First-principles data

monoclinic CuZnS2O8 (No. 12), biaxially strained by +0.75% in the (001) plane | SevenNet-l3i5 (machine-learned potential) | strain energy 0.548 meV/atom | average in-plane stress (tensile positive) 0.995 GPa
cubic Ca3GeO5 (No. 215) | AM05 | calculated lowest direct bandgap 2.778 eV
monoclinic Y4PSe2S (No. 10) | mBEEF | calculated band gap E_g 0.00 eV
tetragonal BaCaBiF (No. 129) | BLYP (remark: doubtful: it includes the strain energy of another functional's geometry) | E_f -2.09 eV/atom
tetragonal Ti4NiAg (No. 123) | DFT-PBEsol (remark: without LO-TO splitting) | highest-frequency Γ mode without LO–TO splitting 318 cm⁻¹
alpha-MoB2 | DFT-PBEsol | V/N 8.6 Å³ per atom; vs observed: volume = 8.36 Å³/atom (diffraction)
monoclinic Rh2Co2PtAl5 (No. 12) | PET-OMat-S (machine-learned potential) | B_0 179 GPa
cubic WCo3 (No. 223), NSP calculation | AM05 | electronic DOS in a window of about ±0.2 eV centered on the Fermi energy 2.245 states/eV per atom
hexagonal NiCuIn2 (No. 187) | PET-OMat-S (machine-learned potential) | lowest ω_opt(Γ) (< 0 if imaginary) 84.43 cm⁻¹
orthorhombic Co2O (No. 58) | MS0 (remark: doubtful: the cell isn't fully relaxed) | E_f -0.39 eV/atom
tetragonal TaPd2In (No. 123) | DFT-PBEsol (remark: without LO-TO splitting) | highest-frequency Γ mode without LO–TO splitting 170 cm⁻¹
monoclinic BaTiS4 (No. 15) | DFT-r2SCAN | length of lattice vector a 7.037 Å | b-axis lattice constant 16.82 Å | cell length c 5.699 Å | density 3.103 g/cm^3 | average distance from each atom to its closest neighbor 2.328 Å | ∠(a, c) of the conventional cell 95.76 deg
rhombohedral Fe2Co2Sn (No. 166) | DFT-PBEsol | Voigt–Reuss–Hill shear modulus 69.78 GPa | Hill-averaged Young's modulus 185.7 GPa | stiffness matrix element C11 319.1 GPa | stiffness matrix element C12 131.4 GPa | stiffness matrix element C13 111.1 GPa | stiffness matrix element C33 298.9 GPa
monoclinic Mg2Pt2Si3 (No. 12) | BLYP (remark: doubtful: it includes the strain energy of another functional's geometry) | E_f -0.40 eV/atom
Cs2Rb2TeSe (C2/c), Imma order | DFT-PBEsol (remark: doubtful: it relaxed to a cell whose proportions differ from the given one's by over 8%) | V/N 48.7 Å³ per atom
thortveitite-type In2Si2O7, -4.5% biaxial strain parallel to (010), zero out-of-plane strain | AK13 | electron effective mass 0.49 m0
Sr12Ag2AlIn (Cmmm) | DFT-r2SCAN | electronic DOS in a window of about ±0.4 eV centered on the Fermi energy 0.901 states/eV per atom
tetragonal GdCdAsO (No. 129), biaxially strained by -2.4% in the (001) plane | r2SCANh | magnetization M 1.75 μB per atom
monoclinic Ba5N2SeS (No. 8) | DFT-HSE06 (remark: doubtful: two programs disagree under PBEsol) | directional harmonic mean hole mass ⟨1/m_h*⟩⁻¹ 1.589 m0
orthorhombic Fe7Co (No. 47), with the lattice vectors of Fe7Pt | DFT-HSE06 | calculated band gap E_g 0.00 eV
tetragonal Na2LiSbTe4 (No. 82) | DFT-PBEsol | density 4.348 g/cm^3 | average distance from each atom to its closest neighbor 2.864 Å | length of lattice vector a 7.952 Å | mean Te-site bond distance (CN = 2) 2.726 Å
L12 Ni3Pt | DFT-PBEsol | density 13.22 g/cm^3 | average distance from each atom to its closest neighbor 2.545 Å | length of lattice vector a 3.599 Å | mean Pt-site bond distance (CN = 12) 2.545 Å; vs observed: a = 3.646 Å (295 K)
triclinic Cu3AgPb2S4Se2 (No. 1) | DFT-PBEsol | E_f -0.20 eV/atom
monoclinic ordered Ge1.5Si1.5N4 (No. 5), with the lattice vectors of Sn3Si3N8 | TASK | calculated lowest direct bandgap 2.641 eV